When Ge substituting for N (6-fold site) in BaHfN2 (P4/nmm) (1 in 16) is calculated with HSE06 (remark: doubtful: a hybrid seldom loses a moment, so this one has probably kept a false state from its start), the computed maximum gap around the Fermi energy is 0.988 eV, the computed occupied-unoccupied gap is 0.000 eV, the total spin moment per cell is 0.000 Bohr magnetons and the largest local magnetic moment (spin contribution) is 0.000 Bohr magnetons. Experimentally, undoped BaHfN2 (P4/nmm) has a band gap of 2.17 eV (polycrystal, optical absorption edge).

We ran LDA on ordered Hf₀.₅Ti₀.₅Ge₂ (C2/m, #12) (remark: doubtful: it includes the strain energy of another functional's geometry) and found that its ΔEf is -0.36 eV per atom.

We ran r2SCAN on a substitutional Te impurity at the Si site (Te_Si) in eulytite (Bi₄Si₃O₁₂) (1 out of 6) and found that its ⟨dNN⟩ (dopant site, 4-fold coordination) is 1.969 Å and its ΔV_atom/V_atom is 4.148 %.

We ran PBEsol on a substitutional Mg impurity at the Cd site (Mg_Cd) (site 2 of 2) in Cd1 Te1 (Pmmn, #59) (1 out of 12) and found that its computed maximum gap around the Fermi energy is 0.792 eV and its computed occupied-unoccupied gap is 0.792 eV. When undoped Cd1 Te1 (cubic, F-43m) is measured, the band gap is 1.44 eV (direct).

When Ag7 Al4 Hg1 (C2/m, #12) (long dopant–dopant distance) is calculated with r2SCAN, the lattice constant a is 10.06 Å, the unit-cell parameter c is 7.703 Å and the shortest Hg···Hg pair distance d_min is 5.033 Å.

We ran LDA on As1 Ga5 N4 (R3m, #160) and found that its electronic DOS in a window of about ±0.4 eV centered on the Fermi energy is 0.109 states/eV per atom.

When a neutral Bi vacancy (V_Bi) in Bi1 Ca5 Si2 (Fmmm, #69) (supercell size: 32 atoms) is calculated with r2SCAN, the electronic DOS in a window of about ±0.4 eV centered on the Fermi energy is 0.317 states/eV per atom.

We ran r2SCAN+D4 on a neutral Se vacancy (V_Se) in Al2 Mg1 Se4 (I4̄, #82) (vs. pure elements, 56 atoms/cell) (remark: doubtful: it includes the strain energy of another functional's geometry) and found that its defect formation enthalpy ΔHf is 3.85 eV.